First-principles data

| Crystal | Space group | System | Method | Remark | Result | observed |
|---|---|---|---|---|---|---|
| cubic MoZn₁₂ | Im-3, cubic | - | r2SCAN | - | crystal density 7.427 g cm⁻³; mean NN distance 2.674 angstrom; a 7.329 angstrom; average nearest-neighbor distance at the 12-coordinate Mo site 2.674 angstrom | - |
| monoclinic Hf₂MoWO₁₀ | Pm, monoclinic | under biaxial strain of +0.5% in the (001) plane | HSE06@PBE | - | calculated bandgap energy 2.62 eV | - |
| tetragonal FrK₂NbO₄ | I-42m, tetragonal | under +1.5% shear between [110] and [001] | r2SCAN | - | conduction-band effective mass 0.52 m_e | - |
| orthorhombic Mg₂Au₂Ga | Immm, orthorhombic | - | PET-MAD-S 1.6 (machine-learned potential) | - | V/N 18.8 Å^3/atom | - |
| rock-salt InP | Fm-3m, cubic | - | r2SCAN | - | calculated bandgap energy 0.00 eV | InP (cubic, F-43m): band gap 1.34 eV (293 K) |
| cubic TiRu₄In | F-43m, cubic | - | PBEsol | - | V/N 15.4 Å^3/atom | - |
| LaSH | P-6m2 | - | r2SCAN | - | calculated bandgap energy 2.45 eV | - |
| monoclinic Sr₃Al₂Sn₄ | C2/m, monoclinic | - | r2SCAN | - | frequency of the lowest Γ-point optical mode (negative values denote imaginary frequencies) 45.87 cm⁻¹ | - |
| orthorhombic V₂NiRh | Cmcm, orthorhombic | +3% strain applied along the [100] axis | MACE-MPA-0 (machine-learned potential) | - | energy difference ΔE with respect to the unstrained lattice 1.354 meV atom⁻¹; uniaxial stress (+ tensile, − compressive) 1.145 GPa | - |
| Cr3Si-type Nb₃Al | - | pressurized to 4.5 GPa | r2SCAN+SOC | - | V/N 17.0 Å^3/atom | - |
| monoclinic W₂GeSn₃ | Cm, monoclinic | under +2.25% shear between [010] and [001] | r2SCAN | - | D(E) averaged from about 0.2 eV below to about 0.2 eV above EF 0.212 states/eV per atom; energy difference ΔE with respect to the unstrained lattice 3.957 meV atom⁻¹; tangential stress 3.048 GPa | - |
| orthorhombic Fe₄O₅ | Cmcm, orthorhombic | - | r2SCAN | not the ground state | V/N 9.9 Å^3/atom | volume 9.94 Å³/atom (diffraction) |